DFT results

orthorhombic Rb2Ni3S4 (space group #69) was studied in HSE06, where its theoretical least direct gap equals 2.60 eV.
In the lab, BeSiN2 (Pna21) shows a volume of 8.36 Å³/atom (diffraction). Within r2SCAN, orthorhombic BeSiN2 (space group #26) is found to have a volume of 8.3 Å³ per atom.
Within HSE06, monoclinic K2NaBP2 (space group #12) is found to have a theoretical least direct gap of 2.69 eV.
Experimentally, ZnIn2Te4 (I-4) has a band gap of 1.4 eV (indirect, photoconductivity). tetragonal ZnIn2Te4 (space group #82) was studied in DD-r2SCANH with spin-orbit coupling, where its theoretical band gap equals 1.63 eV.